DFT results

Ni$_{2}$Ga$_{2}$Al (space group P-3m1) / LDA / formation energy: -0.6 eV/atom
ZnPb$_{2}$HgS$_{4}$ (space group P-42m) / r2SCAN / formation energy: -0.5 eV/atom
Ba2WO4 (space group I4/mmm) / r2SCAN / elastic constant C33: 196.7 GPa / elastic constant C44: 41.93 GPa / Poisson's ratio (Hill average): 0.304 / longitudinal speed of sound in a polycrystal: 5.217 km/s / transverse speed of sound in a polycrystal: 2.770 km/s / elastic Debye temperature: 369.5 K
CaMgSe$_{2}$ (space group P4/mmm) / vdW-DF-cx (remark: without LO-TO splitting) / highest zone-center phonon frequency: 238 cm-1
MoAs$_{2}$ (space group C2/m) / PET-MAD-S 1.6 (machine-learned potential) (remark: without LO-TO splitting) / highest zone-center phonon frequency: 272 cm-1
TiS (space group P6$_{3}$/mmc) / r2SCAN (remark: doubtful: two programs disagree under PBEsol) / resistivity from phonons at 300 K (in the basal plane): 54.83 μΩ cm
BaCaMg (space group I4mm), -1% biaxial strain in the (110) plane / PET-OMat-S (machine-learned potential) (remark: without LO-TO splitting) / highest zone-center phonon frequency: 176 cm-1
YSeI (space group Pmmn), on the lattice of YSI / DD-r²SCANH / theoretical smallest direct gap: 3.714 eV
β-Ga$_{2}$O$_{3}$, -4.5% biaxial strain in the (001) plane / HSE06 / theoretical smallest direct gap: 4.511 eV; vs lab value: unstrained Ga2O3 (β, C2/m): smallest direct gap = 4.9 eV (ARPES)
YAlO$_{3}$ (space group R-3c), +2.4% biaxial strain in the (0001) plane / r2SCAN / lowest optical phonon at the zone centre (negative if imaginary): 74.44 cm⁻¹
InAl$_{2}$N$_{3}$ (space group P3m1), at 3 GPa / r2SCAN / volume: 12 Å³/atom
Hf$_{2}$GaC (space group P6$_{3}$/mmc) / PBEsol / bulk modulus: 149 GPa
rock-salt GaN / LDA / theoretical band gap: 0.4 eV; vs lab value: GaN (wurtzite, P63mc): band gap = 3.5 eV
Sc$_{2}$BiAs (space group R-3m) / optB88-vdW / density of states within about 0.2 eV of the Fermi level: 0.244 states/eV per atom / mean Fermi velocity: 5.468 10⁵ m/s
KFeO$_{3}$ (space group R3) / MACE-MPA-0+D3(BJ) (machine-learned potential) / bulk modulus: 51 GPa
ZrTi$_{2}$Mo (space group P4/mmm) / PBEsol / lowest optical phonon at the zone centre (negative if imaginary): 87.91 cm⁻¹